Calculated properties

According to PBE0@PBE, a (110)-oriented surface of double perovskite barium yttrium tantalate (Fm-3m, no. 225) (film thickness 6.0 Å) has a calculated direct gap Eg,dir of 4.345 eV. In the lab, bulk Ba2YTaO6 (Fm-3m) shows a band gap of 4.6 eV (powder, diffuse reflectance).
At the PBE0@PBE level, a sheet of monoclinic InSe (C2/m) (2 layers) shows a calculated direct gap Eg,dir of 2.948 eV. In experiments on bulk InSe (rhombohedral, R3m), the smallest direct gap is 1.35 eV.
According to HSE06@PBE, a sheet of HgI2-type zinc chloride (1L) has a calculated direct gap Eg,dir of 5.819 eV.
At the rSCAN level, a (001)-oriented surface of Ge (germanium) (H-terminated 21.3 Å slab) shows a calculated direct gap Eg,dir of 0.848 eV.
At the HSE06@PBE level, a sheet of InTe (indium monotelluride) (P-6m2, no. 187) (2 monolayers) shows a calculated direct gap Eg,dir of 1.542 eV. As measured, InTe (P63/mmc) has a band gap of 1.8 eV (film, 2 layers, scanning tunnelling spectroscopy).
According to revPBE, a (11-20)-oriented surface of ZnMgO2 (P3m1, no. 156) (film thickness 4.9 Å) has a calculated direct gap Eg,dir of 2.284 eV. As measured, ZnMgO2 (alloy, P63mc) has a band gap of 4.5 eV (film).
At the HSEsol level, the (11-20) surface of CdHgSSe (R3m) (6.3 Å film) shows a calculated direct gap Eg,dir of 2.059 eV.
At the GGA-PBEsol level, a (110)-oriented surface of antifluorite potassium hexachloroplatinate (film thickness 13.7 Å) shows a calculated direct gap Eg,dir of 1.752 eV.